Simulation summary

r²SCAN+rVV10 predicts that InTe (C2/m) has a calculated spin-orbit-corrected direct band-gap energy of 1.00 eV. When InTe (I4/mcm) is measured, the band gap is 0.22 eV (polycrystal, optical absorption).
r²SCAN+rVV10 predicts that SnI2 (P63mc) has a calculated spin-orbit-corrected direct band-gap energy of 1.79 eV. Experiment gives SnI2 (layered 2H-PbI2 type (1T) monolayer, P-3m1) a band gap of 2.94 eV (monolayer, film, scanning tunnelling spectroscopy).
r²SCAN predicts that paratellurite (TeO2) has a calculated spin-orbit-corrected direct band-gap energy of 3.39 eV. In the lab, it shows a smallest direct gap of 3.79 eV (alpha-TeO2 (paratellurite), powder, diffuse reflectance spectroscopy).
r²SCAN+rVV10 gives BiSeBr (P63mc) a calculated spin-orbit-corrected direct band-gap energy of 0.78 eV. As measured, BiSeBr (Pnma) has a smallest direct gap of 1.54 eV (film, room-temperature photoluminescence peak).
r²SCAN gives triclinic Bi2B8O15 (P-1) a calculated spin-orbit-corrected direct band-gap energy of 4.38 eV.
r²SCAN+rVV10 gives orthorhombic SnSeS (Pmn2_1) a calculated spin-orbit-corrected direct band-gap energy of 1.09 eV.
r²SCAN+rVV10 gives orthorhombic ordered TlIn0.5Al0.5S2 (Pmn2_1) a calculated spin-orbit-corrected direct band-gap energy of 1.67 eV.
r²SCAN+rVV10 predicts that monoclinic CuTe2Br (P2_1/c) has a calculated spin-orbit-corrected direct band-gap energy of 0.85 eV. Experimentally, it has an optical gap of 1.2 eV (single crystal, 298 K, spectral reflectance).
r²SCAN gives BiTa3O9 (P21/m) a calculated spin-orbit-corrected direct band-gap energy of 3.22 eV.
r²SCAN gives tetragonal Sn2TiO4 (P4_2/mbc) a calculated spin-orbit-corrected direct band-gap energy of 1.26 eV. In experiments on it, the optical gap is 1.5 eV (roughly, the onset of the photovoltage, at an unstated temperature, by surface photovoltage spectroscopy, on a powder).
r²SCAN+rVV10 gives Hg2BeTe3 (Cmc21) a calculated spin-orbit-corrected direct band-gap energy of 0.56 eV.
r²SCAN+rVV10 gives stannite CdCu2SiTe4 a calculated spin-orbit-corrected direct band-gap energy of 0.60 eV.
r²SCAN predicts that orthorhombic HfSrO3 (Cmcm) has a calculated spin-orbit-corrected direct band-gap energy of 4.56 eV. Measurements on HfSrO3 (Pnma) find a band gap of 6.1 eV (film, spectroscopic ellipsometry).